Simulation summary

At the PET-OMAD-S+D3(BJ) (machine-learned potential) level, C₅H₄N₂O₂ [P2₁/m, #11] shows a volume of 9.4 Å³ per atom. When C5H4N2O2 (P21/m) is measured, the volume is 10.17 Å³/atom (293 K, diffraction).
According to HSE06+D3, CTe₂ [Pbcn, #60] has a volume of 38.7 Å³ per atom.
According to HSE06, Cs₂LiYI₆ (cesium lithium yttrium iodide) [Fm3̄m, #225] (+1% axial strain in the [110] direction) has a volume of 43.7 Å³ per atom.
According to HSE06+D3, LuHI2 [P63/mmc] (+0.8% uniaxial strain along [11-20]) (remark: doubtful: the cell may not be fully relaxed) has a volume of 26.3 Å³ per atom.
According to GGA-PBEsol, intermetallic V₄Fe₅Ga [P4/mmm, #123] has a volume of 11.4 Å³ per atom.
According to r2SCAN+D3(BJ), Ge₃As₂Sb [C2/m, #12] (biaxially strained by -1.5% in the (001) plane) has a volume of 24.1 Å³ per atom.
According to EAM (force field), intermetallic Co₃CuNi₄ [Cm, #8] (biaxially strained by +1.5% in the (001) plane) has a volume of 11.3 Å³ per atom.
At the r²SCAN level, intermetallic IrPd₃ [Pm3̄m, #221] shows a volume of 14.7 Å³ per atom.
At the PET-OMat-S (machine-learned potential) level, Hg₂Mg₄S₅Se [P3m1, #156] shows a volume of 24.9 Å³ per atom.
At the optB88-vdW level, GaAuBrI₃ [P1, #1] shows a volume of 37.8 Å³ per atom.
At the r2SCAN+D3(BJ) level, Mg2In2S3Te2 [P-3m1] shows a volume of 26.0 Å³ per atom.
According to r²SCAN, Y₂Ni₃AlGe₄ (yttrium nickel aluminum germanide) [P4̄m2, #115] has a volume of 16.3 Å³ per atom.
According to PET-OMAD-S (machine-learned potential), CdK₂Cs₂AsP [R3̄m, #166] (ordering with R3̄m symmetry, 0% of pairs unlike) has a volume of 40.5 Å³ per atom.
According to HSE06+D3, C4H5BrClN3 [P-1] (+3% biaxial strain in the (001) plane) has a volume of 12.6 Å³ per atom. Experiment gives unstrained C4H5BrClN3 (P-1) a volume of 11.97 Å³/atom (158 K, diffraction).
At the PET-OMAD-S+D3(BJ) (machine-learned potential) level, P [R3̄m, #166] shows a volume of 19.3 Å³ per atom. In the lab, P (Cmce) shows a volume of 19.03 Å³/atom (293 K, diffraction).
According to rVV10, SnSTe [P2/m] has a volume of 28.5 Å³ per atom.